Calculated properties

crystal, space group, system, observed, theory, valence band maximum below the vacuum level [eV]
C12H8Ca2O6(010) surface, P21/c, "top layer H, then HO2, from the bulk band edges", -, HSE06, 6.2
LaCoB3O7(221) surface, Cmme, "top layer 2 O, then B, from the bulk band edges", -, HSE06, 6.6
LaAuSe2, Pbcm, "(001) surface, ending in half a plane of AuSe over LaSe, from the bulk band edges", -, HSE06, 6.1
Ba2CuF6, Cmce, "(311) surface, ending in F over 2 F, from the bulk band edges", -, HSE06, 7.8
Co2Sn3Te3, R-3, "(11-20) surface, ending in Te over Sn3Te2, from the bulk band edges", -, r2SCAN, 4.8
Al2GeO4F2(100) surface, Pnma, "top layer 2 O, then O, from the bulk band edges", -, HSE06, 10.6
Ba5P4(001) surface, Cmce, "top layer 2 Ba, then P, from the bulk band edges", -, r²SCAN+rVV10, 2.0
Ba3LaInO6(11-20) surface, R-3c, "top layer 2 Ba, then 2 O, from the bulk band edges", -, HSE06, 4.4
CrSbSe3, Pnma, "(100) surface, ending in Sb over Se, Se, Cr and 2 Se, from the bulk band edges", -, HSE06, 4.1
Ba3AlAs3(201) surface, Cmce, "top layer Ba, then As, Ba, As, Al, Ba, As and Ba, from the bulk band edges", -, HSE06, 3.1
AgZn2InS4(110) surface, I-42m, "top layer AgInS2, then Zn2S2, from the bulk band edges", -, HSE06, 6.4
monoclinic potassium chromium trifluoride(021) surface, -, "top layer 2 F, then F, from the bulk band edges", -, HSE06, 5.1
calcium stannate(110) surface, Imma, "top layer half a plane of CaO, then O, from the bulk band edges", "CaSnO3 (Pnma): ionisation energy = 8.305 eV (film, 12 nm, in situ UPS)", r2SCAN, 6.7
SrB2S4, R-3, "(0001) surface, ending in Sr over 3 S, from the bulk band edges", -, r2SCAN, 7.3
potassium tetrabromogallate(11-20) surface, R3c, "top layer 2 Br, then Br, from the bulk band edges", -, HSE06, 8.0
NiMn(SeO4)2(10-11) surface, P-3m1, "top layer half a plane of Ni, then 2 O, from the bulk band edges", -, HSE06, 9.4
Al2BiSb(001) surface, I-42d, "top layer half a plane of Al, then BiSb, from the bulk band edges", -, HSE06, 5.0
Cs3SbS4·H2O(100) surface, P21/c, "top layer S, then Cs, from the bulk band edges", -, HSE06, 5.8
molybdenum dinitride(0001) surface, P-6m2, "top layer N, then Mo, from the bulk band edges", -, HSE06, 6.9
Mg2CdTeSe2, Cmc21, "(110) surface, ending in MgSe over CdTe, from the bulk band edges", -, HSE06, 6.6
RbCdBr3, Pnma, "(100) surface, ending in Br over Rb, from the bulk band edges", -, r²SCAN+rVV10, 6.9
Y3ScO6(110) surface, Ia-3, "top layer YO3, then 2 Y, from the bulk band edges", -, r2SCAN, 4.8
C12H10Cl3N2Sb(001) surface, P-1, "top layer Cl, then H2Cl, from the bulk band edges", -, r²SCAN+rVV10, 6.2
Cu2B2SeS3(20-1) surface, C2, "top layer S, then B, from the bulk band edges", -, HSE06, 6.1